Crystal; Symmetry; Case; measured; Functional; Remark; Result
Ba3RuO5; No. 11; -; -; DFT (r2SCAN); the magnetic order is undecided; magnetic moment per atom 0.22 μ_B/atom
C26H26O2N10S14; No. 2; -; -; HSE06+D3; -; average volume per atom 12.2 Å^3/atom
ordered Ta0.5Nb0.5N; No. 187; -; -; DFT (r2SCAN); -; magnetic moment per atom 0.00 μ_B/atom
ferroelectric orthorhombic ZrO2; -; -; volume = 11.28 Å³/atom (diffraction); DFT (r2SCAN); -; average volume per atom 11.4 Å^3/atom
Hf2Mo; No. 63; -; -; the learned potential PET-MAD, at its own relaxed structure and not DFT's; -; "MLIP-relaxed volume 19.69 Å^3/atom; formation energy from a machine learning potential at its own optimized geometries -0.065 eV atom⁻¹; ΔE_MLIP vs. competing phases (all phases MLIP-relaxed) 17 meV per atom"
LiInTh2N4; Cmmm; -; -; DFT (r2SCAN); -; "crystallographic density Dx 8.74 g cm⁻³; energy above the convex hull of competing phases 141 meV per atom; E_coh 5.44 eV atom⁻¹"
Mn2InTiTe5; No. 63; -; -; r2SCAN+rVV10; -; "crystallographic density Dx 6.32 g cm⁻³; energy above the convex hull of competing phases 108 meV per atom; E_coh 3.52 eV atom⁻¹; density of states at the Fermi energy 0.38 per eV per atom"
Rh3SbTe5; No. 6; -; -; r2SCAN+rVV10; -; magnetic moment per atom 0.00 μ_B/atom
Ti2Co2NiCuInGa; No. 25; -; -; DFT (r2SCAN); -; "crystallographic density Dx 8.03 g cm⁻³; energy above the convex hull of competing phases 36 meV per atom; E_coh 4.44 eV atom⁻¹; density of states at the Fermi energy 0.43 per eV per atom"
K21Sm5Th3Sb16; No. 146; -; -; r2SCAN+rVV10; -; enthalpy of formation -0.72 eV atom⁻¹
V2C; No. 58; -; V2C (Pbcn): volume = 10.99 Å³/atom (diffraction); DFT (r2SCAN); -; average volume per atom 10.8 Å^3/atom
YFePdAs2; No. 156; -; -; DFT (r2SCAN); -; magnetic moment per atom 0.00 μ_B/atom
ZnSbCl7; Fddd; -; -; r2SCAN+rVV10; -; average volume per atom 24.8 Å^3/atom
LiCaCuS2; No. 156; -; -; hybrid DFT (HSE06); -; computed Eg 3.05 eV
kravtsovite (PdAg2S); -; -; -; r2SCAN+rVV10; -; magnetic moment per atom 0.00 μ_B/atom
Ba3FeWN5; No. 58; -; -; DFT (r2SCAN); -; "maximum local magnetic moment 3.05 Bohr magnetons; spontaneous magnetization 0.00 T; energy gain of the FM state over the most stable alternative spin configuration -356 meV per magnetic atom"
BiVSiO6; No. 2; -; -; r2SCAN+rVV10; -; "crystallographic density Dx 5.08 g cm⁻³; energy above the convex hull of competing phases 163 meV per atom; E_coh 5.57 eV atom⁻¹"
Sr2WO5; P21/c; -; -; DFT (r2SCAN); -; average volume per atom 17.2 Å^3/atom
Y4MnFe3O12; P21/c; -; -; hybrid DFT (HSE06); -; computed SOC-corrected band gap 2.18 eV
NbV2S; No. 63; -; -; r2SCAN+DMFT at 600 K with a fixed double counting, paramagnetic; -; "gap in the paramagnetic DMFT spectral function 0.0 eV; mass enhancement m*/m from DFT+DMFT 1.21; γ_DMFT per f.u. 10.4 mJ/(mol K²); largest instantaneous local magnetic moment along one axis from DMFT 1.81 Bohr magnetons; largest PM-state long-lived site magnetic moment along one axis calculated with DMFT 0.15 Bohr magnetons"
YWN3; No. 161; -; -; DFT (r2SCAN); -; "crystallographic density Dx 8.55 g cm⁻³; energy above the convex hull of competing phases 46 meV per atom; E_coh 6.47 eV atom⁻¹"
FeCr2TiTe6; P-31m; -; -; DFT (r2SCAN); -; "crystallographic density Dx 6.44 g cm⁻³; energy above the convex hull of competing phases 45 meV per atom; E_coh 3.45 eV atom⁻¹; density of states at the Fermi energy 0.26 per eV per atom"
LiPd2Al; No. 139; -; -; DFT (r2SCAN); -; enthalpy of formation -0.81 eV atom⁻¹
Rh(BF4)F2; No. 2; -; -; r2SCAN+rVV10; -; magnetic moment per atom 0.00 μ_B/atom
WSe3; No. 1; -; -; r2SCAN+rVV10; -; "crystallographic density Dx 7.71 g cm⁻³; energy above the convex hull of competing phases 18 meV per atom; E_coh 4.57 eV atom⁻¹"
ScCr2Zn; No. 129; compare: mixture; -; DFT (LDA); -; computed LDA band gap 0.00 eV
MnAlSi2; No. 63; -; -; DFT (r2SCAN); -; "crystallographic density Dx 3.76 g cm⁻³; energy above the convex hull of competing phases 208 meV per atom; E_coh 4.07 eV atom⁻¹; density of states at the Fermi energy 0.39 per eV per atom"
WCoBe; No. 74; (011) slab; -; DFT (r2SCAN); -; E_surf 3.14 J/m²
Ti2FeCoSi; No. 1; -; -; DFT (r2SCAN); -; average volume per atom 13.1 Å^3/atom
CrRuTe3; No. 10; -; -; r2SCAN+rVV10; -; average volume per atom 23.3 Å^3/atom
B22C7; No. 1; -; -; DFT (r2SCAN); -; average volume per atom 7.0 Å^3/atom
ZrV2O6; Cm; -; -; r2SCAN+U; -; average volume per atom 11.3 Å^3/atom